Computed values

* hcp Ni in P63/mmc, #194: HSE12 softest optical mode frequency at q = 0 (negative if unstable) 136.6 cm^-1
* Pb4STe3 in C2/m, -1.5% uniaxial strain along [010]: GGA-PBEsol average volume per atom 31 Å³ per atom
* rhombohedral Zr3BN in R-3, #148: HISS calculated bandgap 0.0 eV
* orthorhombic BaCoO2 in Cmcm, #63: r²SCAN largest local spin magnetic moment μ_spin 0.924 μB
* rhombohedral Ti2Cu3Ga in R-3m, #166: GGA-PBEsol compression modulus 148 GPa
* CdPbBi2 in I-42d: r²SCAN softest optical mode frequency at q = 0 (negative if unstable) 12.32 cm^-1
* half-Heusler MgPtSb: HSE electronic DOS in a window of about ±0.2 eV centered on the Fermi energy 0.350 states/eV per atom, mean Fermi speed 9.530 10⁵ m/s
* Mg2CuGaS4 in I-42m: LDA average volume per atom 20 Å³ per atom
* IrGe in P213: LDA formation energy -0.2 eV per atom [experiment: IrGe (Pnma): formation enthalpy = -66.21 kJ/mol, or -0.3431 eV/atom (direct synthesis calorimetry)]
* tetragonal YTeBr in P4/nmm, #129: GGA-PBEsol (remark: without LO-TO splitting) maximum zone-center phonon frequency (no LO-TO splitting) 195 cm^-1
* monoclinic CuAgB2S2Se2 in C2, #5: HSE (remark: doubtful: it includes the strain energy of another functional's geometry) mixing enthalpy with respect to I212121 CuBSSe and I212121 AgBSSe 24.43 meV per atom
* MoSi2-type Au2Al in I4/mmm, #139, (001) biaxial strain, ε = +1%: r²SCAN (remark: without LO-TO splitting) maximum zone-center phonon frequency (no LO-TO splitting) 184 cm^-1
* trigonal In5GaP5As in P3m1, #156, (11-20) biaxial strain, ε = -2%: r²SCAN a 4.101 Å, unit-cell edge length c 19.95 Å, crystal density 4.908 g/cc, mean distance to the closest neighbouring atom 2.485 Å, shortest As nearest-neighbour distance 2.562 Å, distance from As to its farthest first-shell neighbor 2.595 Å
* monoclinic MgCd2HgSeTe3 in Cm, #8: r²SCAN formation energy -0.6 eV per atom
* tetragonal MnAgZnIn in P4mm, #99: HISS magnetic moment per atom 1.0 Bohr magnetons per atom
* trigonal MgHfCu2Ga2 in P-3m1, #164: PET-OMAD-S (machine-learned potential) formation energy -0.3 eV per atom
* monoclinic Ni8SnGe in C2/m, #12: rVV10 (remark: doubtful: it includes the strain energy of another functional's geometry) formation energy 0.0 eV per atom
* tetragonal HfZr4Ag in P4/mmm, #123: LAK electronic DOS in a window of about ±0.2 eV centered on the Fermi energy 1.008 states/eV per atom
* orthorhombic Ba4SSe3 in Cmmm, #65, +2.4% biaxial strain in (100), no Poisson relaxation: r²SCAN (remark: without LO-TO splitting) maximum zone-center phonon frequency (no LO-TO splitting) 168 cm^-1
* orthorhombic CaBiO2I in Cmcm, #63: MS1 hole effective mass mh* harmonically averaged over directions 1.497 m_e
* rhombohedral BiGaO3 in R-3, #148: r2SCAN+D3(BJ) average volume per atom 15 Å³ per atom
* monoclinic K4HCl2Br in P2/m, #10: r²SCAN static dielectric constant 7
* tetragonal Hf2VRu in P4/mmm, #123: PBEsol+SOC (remark: not the ground state) magnetic moment per atom 0.3 Bohr magnetons per atom
* tetragonal MgCu4P2 in P42/mnm, #136, (001) biaxial strain, ε = -0.8%: r²SCAN (remark: without LO-TO splitting) maximum zone-center phonon frequency (no LO-TO splitting) 372 cm^-1
* Au4Pb4BiSb3 in P-43m: SCAN (remark: doubtful) electronic DOS in a window of about ±0.4 eV centered on the Fermi energy 0.314 states/eV per atom
* monoclinic PoCl in C2/m, #12, (001) biaxial strain, ε = +1.5%: r2SCAN+rVV10 ΔE vs. the undeformed cell 2.645 meV per atom, average in-plane stress (tensile positive) 0.873 GPa
* monoclinic MgPbCdZnTe4 in P2/m, #10: r²SCAN formation energy -0.5 eV per atom
* Nb7Pt in I4/mmm: MS1 average volume per atom 17 Å³ per atom
* tetragonal Au4Sn in I-42m, #121: r²SCAN average volume per atom 22 Å³ per atom
* tetragonal CsCaAs in P4/nmm, #129: SevenNet-l3i5 (machine-learned potential) (remark: without LO-TO splitting) maximum zone-center phonon frequency (no LO-TO splitting) 178 cm^-1
* RbP3 in I4/mcm: r²SCAN average volume per atom 34 Å³ per atom
* rhombohedral SiBiSe3 in R-3, #148: PET-OMat-S+D3(BJ) (machine-learned potential) average volume per atom 27 Å³ per atom